Computed values

DFT-LDA gives In3N2As (Imm2) (remark: doubtful: it includes the strain energy of another functional's geometry) an E_f of -0.2 eV atom⁻¹.
r2SCAN meta-GGA predicts that a sheet of As4Se3S3 (remark: doubtful: it includes the strain energy of another functional's geometry) has an E_f of -0.1 eV atom⁻¹.
SevenNet-0 (machine-learned potential) predicts that RbBiO2 (C2/c) has an E_f of -1.4 eV atom⁻¹.
PBE+D3(BJ) gives ordered MoSe1.5Te0.5 (Pmc2_1) an E_f of -0.6 eV atom⁻¹.
MACE-MPA-0 (machine-learned potential) gives Ba2SrZr2SnO9 (P3m1) an E_f of -3.0 eV atom⁻¹.
r2SCAN meta-GGA predicts that ordered GeS0.5Se0.5 (P2_1/m) (remark: doubtful: it includes the strain energy of another functional's geometry) has an E_f of -0.2 eV atom⁻¹.
PET-MAD-S 1.6+D3(BJ) (machine-learned potential) gives InGa2Sb3 (Imm2) an E_f of -0.2 eV atom⁻¹.
DFT (PBE) predicts that Y3SbAs2 (Immm) has an E_f of -1.4 eV atom⁻¹.
r2SCAN+rVV10 predicts that a two-dimensional crystal of ordered W0.5Mo0.5S2 (Pmmn) (thickness 1 layer) (remark: doubtful: it includes the strain energy of another functional's geometry) has an E_f of -0.9 eV atom⁻¹.
PET-OMat-S (machine-learned potential) predicts that ordered NbAs0.5P0.5 (Imm2) has an E_f of -0.8 eV atom⁻¹.
PBEsol+D3(BJ) gives Al3PAsSb (P3m1) (remark: doubtful: it includes the strain energy of another functional's geometry) an E_f of -0.2 eV atom⁻¹.
SevenNet-0 (machine-learned potential) gives Li2In2Ta3NbN8 (C222) an E_f of -0.7 eV atom⁻¹.
PET-OMat-S (machine-learned potential) gives NaBiS2 (R-3m) an E_f of -0.7 eV atom⁻¹.
PBE+D3(BJ) gives 2H-TaS2 (P63/mmc) an E_f of -1.2 eV atom⁻¹. When it is measured, the formation enthalpy is -354 kJ/mol (powder, Kubaschewski's thermochemical tables).
PBEsol+D3(BJ) predicts that NaBiF4 (R-3m) has an E_f of -2.6 eV atom⁻¹.
PET-MAD-S 1.6 (machine-learned potential) predicts that B1 TaC has an E_f of -0.7 eV atom⁻¹. When it is measured, the formation enthalpy is -144.1 kJ/mol (compiled thermochemical value).
DFT (PBEsol) gives RuNiAl2 (P4/mmm) an E_f of -0.7 eV atom⁻¹.
DFT (PBEsol) gives ordered Zr0.5Ti0.5O2 (Pmmm) an E_f of -3.2 eV atom⁻¹. As measured, ZrTiO4 (Pbcn) has a formation enthalpy of -2024.1 kJ/mol (298 K).
PBE+SOC gives TaNbTe5Se3 (P1) (remark: doubtful: it includes the strain energy of another functional's geometry) an E_f of -0.4 eV atom⁻¹.
MACE-MPA-0+D3(BJ) (machine-learned potential) gives MgHg2Zn3O6 (C2) an E_f of -1.4 eV atom⁻¹.
LAK predicts that 2H-AlP (remark: doubtful: it includes the strain energy of another functional's geometry) has an E_f of -0.8 eV atom⁻¹. Measurements on AlP (F-43m) find a formation enthalpy of -166.5 kJ/mol (single crystal, 298 K).
r2SCAN+rVV10 predicts that GeBi2Te4 (R3m) has an E_f of -0.2 eV atom⁻¹. When GeBi2Te4 (R-3m) is measured, the formation enthalpy is -149.8 kJ/mol, or -0.2218 eV/atom (powder, 298 K, EMF of concentration cells).
DFT (PBE) gives SrPbTiSnO6 (R3m) an E_f of -2.3 eV atom⁻¹.
r2SCAN+D3(BJ) predicts that WMoS3Se (Cm) has an E_f of -0.9 eV atom⁻¹.
DFT-LDA gives Sr2HfTiO6 (I4/m) (remark: doubtful: it includes the strain energy of another functional's geometry) an E_f of -3.7 eV atom⁻¹.
DFT (PBE) gives MgZnSe2 (P63mc) an E_f of -1.0 eV atom⁻¹.
DFT (PBEsol) gives LiCa4B3N6 (Im-3m) an E_f of -1.2 eV atom⁻¹.
DFT (PBEsol) gives NiPt (P-6m2) an E_f of 0.0 eV atom⁻¹. As measured, NiPt (P4/mmm) has a formation enthalpy of -19 kJ/mol (298 K, calorimetry).
DFT (PBE) predicts that RbAlO2 (Pna2_1) has an E_f of -2.5 eV atom⁻¹.
r2SCAN+SOC gives Cs2ZrPAs (Immm) (remark: doubtful: it includes the strain energy of another functional's geometry) an E_f of -0.4 eV atom⁻¹.
DFT-LDA predicts that V10B4PbSi (I422) (remark: doubtful: it includes the strain energy of another functional's geometry) has an E_f of -0.5 eV atom⁻¹.
DFT (PBE) gives LaScTe (P4/nmm) an E_f of -1.0 eV atom⁻¹.